DD-RSH-CAM gives Hg2GeTe4 (I-4) a theoretical widest gap near the Fermi level of 0.848 eV and a theoretical gap between filled and empty levels of 0.848 eV. Experimentally, it has a band gap of 0.4 eV (polycrystal, Goldsmid-Sharp estimate from the measured Seebeck maximum).
HSE06 gives a neutral N vacancy in a sheet of PdN2O6 (36-atom cell) a theoretical widest gap near the Fermi level of 3.061 eV, a theoretical gap between filled and empty levels of 3.061 eV, a net spin moment of the cell of 1 μB and a largest spin moment on one atom of 0.330 μB.
HSE06 predicts that V_Br^{0} (6-fold site) in monoclinic Tl5Br3I2 (C2/m) (30-atom cell) has a theoretical widest gap near the Fermi level of 1.979 eV, a net spin moment of the cell of 1 μB and a largest spin moment on one atom of 0.037 μB.
DD-RSH-CAM predicts that orthorhombic AlGaSb2 (C222) has a theoretical widest gap near the Fermi level of 1.223 eV and a theoretical gap between filled and empty levels of 1.223 eV.
RS-DDH gives V_Se^{0} (next to 3 Hg) in rhombohedral HgSnSe2 (R3m) (28-atom cell) a theoretical widest gap near the Fermi level of 0.463 eV and a theoretical gap between filled and empty levels of 0.463 eV.
PBE0 predicts that Se_O in rhombohedral perovskite NbKO3 (1 in 21) has a theoretical widest gap near the Fermi level of 3.299 eV and a theoretical gap between filled and empty levels of 3.299 eV.
HSE06 gives V_In^{0} (site 2 of 2) in monoclinic In2Sc3Y3N8 (P2/m) (32-atom cell) a theoretical widest gap near the Fermi level of 0.905 eV, a theoretical gap between filled and empty levels of 0.000 eV, a net spin moment of the cell of 3 μB and a largest spin moment on one atom of 0.446 μB.
RS-DDH gives Ga_Cd (site 2 of 3) in monoclinic Cd3PI3 (Pm) (1 in 12) a theoretical widest gap near the Fermi level of 1.152 eV, a theoretical gap between filled and empty levels of 1.025 eV, a net spin moment of the cell of 1 μB and a largest spin moment on one atom of 0.244 μB.
DD-r2SCANH gives Ca_K (site 1 of 2) in trigonal K2RbCs3Sb2 (P3m1) (1 in 8) a theoretical widest gap near the Fermi level of 0.346 eV and a largest spin moment on one atom of 0.067 μB.
r2SCAN predicts that orthorhombic RbC2N2I3 (Pmmn) has a theoretical widest gap near the Fermi level of 3.334 eV and a theoretical gap between filled and empty levels of 3.334 eV.
HSE06 predicts that Sr_La in rhombohedral BiLa3O6 (R-3) (1 in 12) has a theoretical widest gap near the Fermi level of 2.465 eV, a theoretical gap between filled and empty levels of 1.129 eV, a net spin moment of the cell of 1 μB and a largest spin moment on one atom of 0.141 μB.
HSE06 predicts that Sb substituting for S in AgCNS (C2/c) (1 in 8) has a theoretical widest gap near the Fermi level of 2.085 eV, a theoretical gap between filled and empty levels of 0.815 eV, a net spin moment of the cell of 1 μB and a largest spin moment on one atom of 0.391 μB. Experiment gives AgCNS (C2/c) a band gap of 3.4 eV (powder, nanostructure, diffuse reflectance).
HSE06 predicts that Si substituting for As in AlAs (P42/mnm) (1 in 16) has a theoretical widest gap near the Fermi level of 1.677 eV and a theoretical gap between filled and empty levels of 0.000 eV. Experiment gives undoped AlAs (zincblende, F-43m) a band gap of 2.15 eV (298 K).
PBEsol gives Ag_Zn in cubic ZnSe (1 in 16) a theoretical widest gap near the Fermi level of 1.069 eV and a theoretical gap between filled and empty levels of 0.000 eV. Measurements on undoped ZnSe (F-43m) find a band gap of 2.58 eV (298 K).
optB88-vdW predicts that H_i^{0} in monoclinic CdLiCsO2 (C2/m) (30-atom cell) has a theoretical widest gap near the Fermi level of 1.428 eV and a theoretical gap between filled and empty levels of 0.000 eV.
LDA gives a neutral Zn vacancy (site 3 of 3) in CdZn5O6 (C2/m) (24-atom cell) (remark: doubtful: the moment doesn't fit the electron count, so bands are partly filled on this k-mesh) a theoretical widest gap near the Fermi level of 0.887 eV and a theoretical gap between filled and empty levels of 0.000 eV.